## AgCrSe$_2$ (R3m, rhombohedral), (0001) in-plane biaxial strain of +1%
PBE0 results
computed energy band gap: 1.6 eV
experimental value: unstrained AgCrSe2 (ordered layered phase, R3m): band gap = 0.5 eV (single crystal, optical conductivity from reflectivity)

## 2H-SiGe
GW (G0W0 from PBE) results
computed energy band gap: 0.8 eV
experimental value: Si0.5Ge0.5 (alloy, amorphous): optical gap = 1.45 eV (film, hydrogenated a-Si,Ge:H, about 50 at.% Ge, glow discharge, Tauc plot)

## CdSeO$_3$ (Pnma, orthorhombic), strained +2.25% in shear between [010] and [100]
GLLB-SC results
computed energy band gap: 5.3 eV

## ScAlSi$_2$O$_7$ (C2, monoclinic)
HSE06 results
computed energy band gap: 6.5 eV

## GeSi$_2$N$_4$ (Imma, orthorhombic)
HSE06@PBE results
computed energy band gap: 3.0 eV

## alpha-ZnSO$_4$
HSE06@PBE results
remark: doubtful: the cell may not be fully relaxed
computed energy band gap: 6.1 eV

## AlB3N3As (Pmm2)
revPBE+D3(BJ) results
computed energy band gap: 0.0 eV

## Hf$_2$TiCN$_2$ (I4mm, tetragonal)
LAK results
computed energy band gap: 0.0 eV

## rock-salt SrTe (Fm$\bar{3}$m, cubic), (001) in-plane biaxial strain of -0.8%
PBEsol results
computed energy band gap: 1.5 eV
experimental value: unstrained SrTe (Fm-3m): smallest direct gap = 3.6 eV (optical spectroscopy)

## ZnGeN$_2$ (Ima2, orthorhombic)
revPBE results
computed energy band gap: 0.0 eV
experimental value: ZnGeN2 (orthorhombic, Pna21): band gap = 3.3 eV (direct)

## NaH$_6$TeO$_6$F (R3, rhombohedral)
HSE06@PBE results
computed energy band gap: 5.5 eV

## MoSeTe, free-standing 2D crystal, uniaxially strained in-plane by +2.4%, normal to a shortest lattice vector
LDA results
computed energy band gap: 1.1 eV

## InGa$_2$N$_3$ (I$\bar{4}$m2, tetragonal)
GW (G0W0 from PBE) results
computed energy band gap: 1.4 eV

## ZnSn$_3$O$_4$ (P4mm, tetragonal)
HSE06@PBE results
computed energy band gap: 1.6 eV

## Ga$_3$AlAs$_3$Sb (P3m1, trigonal)
r²SCAN results
remark: doubtful: so small a gap may close between the k-points
computed energy band gap: 0.0 eV

## Cs2PtCl3F3 (Fmm2)
PBE0 results
computed energy band gap: 4.3 eV